Calculated properties

orthorhombic barium monogermanide (BaGe) (Cmcm) was studied in r2SCAN (remark: doubtful), where its average v_F equals 3.740 10⁵ m/s.
Within PBE, monoclinic Ca4SbB3O10 (Cm) is found to have a D_calc of 3.336 g/cm3, a nearest-neighbor distance averaged over all atoms of 1.666 Å, a lattice constant a of 8.125 Å, a lattice constant b of 16.30 Å, a lattice parameter c of 3.626 Å and a β (conventional cell) of 100.3 deg.
MnRhLi2 (Fm-3m) (at 3 GPa) was studied in PBE, where its volume per atom equals 13 Å³/atom.
MgMn3S4 (P-4m2) was studied in PBEsol, where its calculated energy gap equals 1.0 eV.
Within LDA, BiPFe2O6 (R3m) (spins ferromagnetic) (remark: doubtful: it includes the strain energy of another functional's geometry) is found to have an enthalpy of formation of -1.5 eV atom⁻¹.
rhombohedral AgSn2As2 (R-3m) was studied in PBEsol, where its enthalpy of formation equals 0.0 eV atom⁻¹.
alpha-aluminium fluoride was studied in AM05, where its G_Hill equals 53.18 GPa, its polycrystalline Young's modulus (Hill) equals 97.64 GPa, its elastic tensor component C11 equals 95.02 GPa, its elastic tensor component C12 equals -50.81 GPa and its elastic tensor component C13 equals 14.83 GPa.
Within PBE+D3(BJ), monoclinic In4AlGaSe3S3 (Cm) (-1% equibiaxial strain in (001)) is found to have a volume per atom of 24 Å³/atom.
Within PBEsol, monoclinic SnSi2Ge3 (Cc) is found to have a calculated minimum direct energy gap of 0.449 eV.
C14 Laves phase ZrCr2 was studied in BLYP, where its near-Fermi-level density of states (DOS, window half-width ≈ 0.4 eV) equals 0.980 states/eV per atom.
Within PBE, rhombohedral Sn3Ge3N8 (R3) (+1.6% equibiaxial strain in (0001), other strain components zero) is found to have an E_strain of 5.768 meV/atom and a mean in-plane stress (negative in compression) of 4.487 GPa.
Within PET-OMat-S+D3(BJ) (machine-learned potential), tetragonal Ca5OSe4 (I4/mmm) is found to have a volume per atom of 23 Å³/atom.
A 2D sheet of WMoTe4 (in-plane strain: +0.8%, biaxial) was studied in PET-OMat-S (machine-learned potential), where its frequency of the lowest Γ-point optical mode (negative values denote imaginary frequencies) equals 71.12 cm^-1.
Within PET-OMat-S+D3(BJ) (machine-learned potential), monoclinic In8Se5S3 (Pm) is found to have a volume per atom of 28 Å³/atom.
Within PBE, trigonal Cs4BiTaCl12 (P-3m1) is found to have a lattice constant a of 7.691 Å, a lattice parameter c of 13.13 Å, a D_calc of 3.327 g/cm3 and a nearest-neighbor distance averaged over all atoms of 2.760 Å.
In experiments on Ti2N (I41/amd), a = 4.14, c = 8.805 Å (α, tetragonal). In experiments on Ti2N (P42/mnm), the density is 4.913 g/cm³ (X-ray density). Within PBEsol, δ′-dititanium nitride is found to have a D_calc of 4.927 g/cm3, a nearest-neighbor distance averaged over all atoms of 2.030 Å, a lattice constant a of 4.106 Å, a lattice parameter c of 8.775 Å and an average nearest-neighbor distance at the 3-coordinate Ti site of 2.050 Å.
Experiment gives Si0.5Ge0.5 (diamond-type random alloy, Fd-3m) a highest zone-centre phonon of 490 cm⁻¹ (film, 300 K, Raman scattering). Within PBEsol, trigonal SiGe (P3m1) (remark: without LO-TO splitting) is found to have an ω_max(Γ) of 478 cm^-1.
orthorhombic Ni2InBi (Pmn2_1) (under uniaxial strain of +1.2% in the [010] direction) was studied in PBEsol, where its calculated energy gap equals 0.0 eV.
orthorhombic Sc3InN4 (Cmmm) (-2.4% equibiaxial strain in (001)) was studied in PBEsol, where its volume per atom equals 11 Å³/atom.
Experimentally, AuPb2 (I4/mcm) has a volume of 25.13 Å³/atom (diffraction). Within EAM (force field), AuPb2 (I4/mcm) (remark: doubtful: it relaxed to a cell whose proportions differ from the given one's by over 8%) is found to have a volume per atom of 26 Å³/atom.
Within PBE+D4, Cu2SbBr (P3m1) is found to have a near-Fermi-level density of states (DOS, window half-width ≈ 0.4 eV) of 0.413 states/eV per atom.
rhombohedral ScInAl2Se6 (R3) was studied in PBE0, where its calculated energy gap equals 2.8 eV.
cristobalite-type boron phosphate was studied in PW91, where its calculated energy gap equals 7.5 eV.
hexagonal SnReS4 (P-6m2) was studied in PBE+D3(BJ), where its D_calc equals 6.109 g/cm3, its nearest-neighbor distance averaged over all atoms equals 2.494 Å, its lattice constant a equals 3.414 Å, its lattice parameter c equals 11.66 Å and its average nearest-neighbor distance at the 6-coordinate Sn site equals 2.566 Å.